First-principles data

formula & space group & system & method & remark & result & lab value \\
\hline
ZrNbPb$_{2}$O$_{6}$ & P4/mmm, tetragonal & biaxial ε$_{∥}$ = +1%, (001) plane & CHGNet 0.3.0 (machine-learned potential) & - & atomic volume 14.6 Å^3/atom & - \\
ordered In$_{0.2}$Ga$_{0.2}$Al$_{0.6}$Sb & Imm2, orthorhombic & - & PBEsol & - & ρ 4.809 g/cm³; ⟨d$_{NN}$⟩ 2.683 Å; cell parameter a 4.405 Å; b-axis lattice constant 4.408 Å; length of lattice vector c 31.09 Å; mean bond length between the Sb site and its 4 nearest neighbours 2.697 Å & - \\
SnMgN$_{2}$ & P3m1, trigonal & in the MgGeN$_{2}$ lattice & PBE+D3(BJ) & without LO-TO splitting & maximum zone-center phonon frequency (no LO-TO splitting) 758 cm⁻¹ & - \\
L11 CuNi & - & -0.8% uniaxial strain parallel to [1-100] & LDA & - & cell parameter a 2.429 Å; length of lattice vector c 12.07 Å; ρ 9.823 g/cm³; ⟨d$_{NN}$⟩ 2.429 Å; shortest center-to-vertex distance in the Cu coordination polyhedron 2.429 Å; largest Cu–ligand distance in the first coordination shell 2.457 Å & - \\
InGaNAs & Cm & - & r²SCAN+D3(BJ) & - & atomic volume 18.4 Å^3/atom & - \\
Fe2CoNi & Fm-3m & at 12 GPa & rVV10 & - & net spin moment 1.89 μB/atom & - \\
delafossite CuAlO2 & R-3m & - & LDA+U & - & atomic volume 8.9 Å^3/atom & volume 10.04 Å³/atom (diffraction) \\
CuPt-ordered Ga$_{0.5}$Al$_{0.5}$As & R3m, rhombohedral & - & MACE-MPA-0 (machine-learned potential) & without LO-TO splitting & maximum zone-center phonon frequency (no LO-TO splitting) 330 cm⁻¹ & - \\
K6ZnSe4 & P6_3mc & biaxially strained by -0.75% in the (0001) plane & PBE & - & electron effective mass m* 0.28 m_e & - \\
ordered Hf$_{0.5}$Ti$_{0.5}$N & C2/m, monoclinic & biaxial ε$_{∥}$ = +1.5%, (100) plane & MACE-MPA-0 (machine-learned potential) & - & atomic volume 10.9 Å^3/atom & - \\
Ga$_{4}$Sb$_{3}$Bi & Cc, monoclinic & - & PBEsol & - & theoretical band gap 0.00 eV & - \\
ordered In$_{0.5}$Ga$_{1.5}$NAs & Pm, monoclinic & +0.5% uniaxial strain parallel to [010] & PBE & - & largest In–ligand distance in the first coordination shell 2.665 Å; mean lateral strain ε$_{lat}$ -0.141 % & - \\
W2TeO9 & Cmmm & -1.2% uniaxial strain along [100] & PBE & doubtful & electron effective mass m* 0.26 m_e & - \\
Al$_{3}$B$_{5}$N$_{8}$ & Imm2, orthorhombic & under an applied pressure of 1.5 GPa & rev-vdW-DF2 & - & largest N–ligand distance in the first coordination shell 1.627 Å; volumetric strain -3.758 % & - \\
NiMn$_{2}$O$_{3}$ & P-3m1, trigonal & - & PBEsol & doubtful: the cells may differ in a second way, such as a distortion that only some of them made, so their differences needn't come from the stated change & net spin moment 1.77 μB/atom & - \\
SnSi$_{2}$CGe$_{2}$ & P3m1, trigonal & - & r²SCAN & - & atomic volume 19.5 Å^3/atom & - \\